Calculated properties

compound & space group & case & method & cell volume per atom [Å3/atom] & measured \\
\hline
BiCs₂SbO₄ & #5 & C2 ordered phase, 100% dissimilar pairs & PBEsol & 23.6 & - \\
CsNiCl₃ (cesium nickel chloride) & #194 & - & MACE-MPA-0+D3(BJ) (machine-learned potential) & 26.8 & volume 25.93 Å³/atom (100 K, diffraction) \\
ZnSiN₂ (zinc silicon nitride) & #14 & -0.5% biaxial strain parallel to (001) & LDA & 10.5 & - \\
AgBaTeF & #129 & - & PBE+D3(BJ) & 24.5 & - \\